r²SCAN gives Ba2Zn4Bi3P (space group C222) (under biaxial strain of -1.5% in the (001) plane) an a of 7.054 Å, a lattice parameter b of 10.35 Å, a unit cell dimension c of 7.054 Å, a volumetric mass density of 7.700 g cm⁻³, a mean nearest-neighbor separation of 2.829 Å and a d_min(P–first shell) of 2.572 Å.

r²SCAN predicts that Ni3SnN (space group Pm-3m) has an a of 3.867 Å, a volumetric mass density of 8.868 g cm⁻³, a mean nearest-neighbor separation of 2.094 Å and an average distance from Ni to its 2 nearest neighbors of 1.933 Å.

r²SCAN predicts that Z phase (NbCrN) has an a of 3.009 Å, a unit cell dimension c of 7.358 Å, a volumetric mass density of 7.924 g cm⁻³, a mean nearest-neighbor separation of 2.074 Å, a d_min(Cr–first shell) of 2.037 Å and a maximum first-shell Cr–neighbour separation r_max of 2.037 Å. As measured, it has a = 3.037, c = 7.391 Å (diffraction).

r²SCAN predicts that Na4Ag2PSb (space group Amm2) has an a of 5.640 Å, a lattice parameter b of 8.955 Å, a unit cell dimension c of 7.565 Å, a volumetric mass density of 4.002 g cm⁻³ and a mean nearest-neighbor separation of 2.786 Å.

r²SCAN gives Bi2GeO5 (space group Cmc21) (under biaxial strain of +3% in the (001) plane) an a of 16.19 Å, a lattice parameter b of 5.684 Å, a unit cell dimension c of 5.353 Å, a volumetric mass density of 7.691 g cm⁻³, a mean nearest-neighbor separation of 1.957 Å and a d_min(O–first shell) of 1.744 Å. Experimentally, Bi2GeO5 (Cmc21) has a = 15.667, b = 5.493, c = 5.376 Å (diffraction, on the paper's own axes).

r²SCAN predicts that WPd2Ag (space group P4/mmm) has an a of 2.783 Å, a unit cell dimension c of 8.020 Å, a volumetric mass density of 13.48 g cm⁻³ and a mean nearest-neighbor separation of 2.747 Å.

r²SCAN gives ZrNbGe (space group I4/mmm) an a of 3.869 Å, a unit cell dimension c of 14.94 Å, a volumetric mass density of 7.627 g cm⁻³, a mean nearest-neighbor separation of 2.778 Å and an average distance from Ge to its 9 nearest neighbors of 2.801 Å.

r²SCAN gives Pb5SSe2Te2 (space group R-3m) an a of 4.440 Å, a unit cell dimension c of 54.31 Å, a volumetric mass density of 7.957 g cm⁻³ and a mean nearest-neighbor separation of 3.116 Å.

r²SCAN gives Ti4TaWAl6 (space group C2/m) an a of 7.941 Å, a lattice parameter b of 8.163 Å, a unit cell dimension c of 6.206 Å, a volumetric mass density of 6.257 g cm⁻³, a mean nearest-neighbor separation of 2.771 Å and a lattice parameter β (conventional cell) of 108.7 °.

r²SCAN gives La3Y3Bi3Te2Se (space group Cm) an a of 7.805 Å, a lattice parameter b of 13.47 Å, a unit cell dimension c of 7.752 Å, a volumetric mass density of 7.112 g cm⁻³, a mean nearest-neighbor separation of 3.089 Å and a lattice parameter β (conventional cell) of 109.6 °.

HSE gives Na3As-type Na3Sb an a of 5.320 Å, a unit cell dimension c of 9.463 Å, a volumetric mass density of 2.731 g cm⁻³, a mean nearest-neighbor separation of 3.113 Å, a d_min(Sb–first shell) of 3.071 Å and a maximum first-shell Sb–neighbour separation r_max of 3.453 Å. When it is measured, a = 5.36, c = 9.5 Å (α, hexagonal) and the density is 2.67 g/cm³ (Na3As type).

HSE predicts that CaWO4 (space group I41/a) has an a of 5.263 Å, a unit cell dimension c of 11.40 Å, a volumetric mass density of 6.055 g cm⁻³ and a mean nearest-neighbor separation of 1.893 Å. Experiment gives it a = 5.245, c = 11.381 Å (298 K, diffraction) and a density of 6.1 g/cm³ (scheelite, synthetic).